Calculated properties

cubic SbK$_{3}$ by PBE+D4 => volume 38.4 Å³/atom; vs observed: volume 38.29 Å³/atom (diffraction)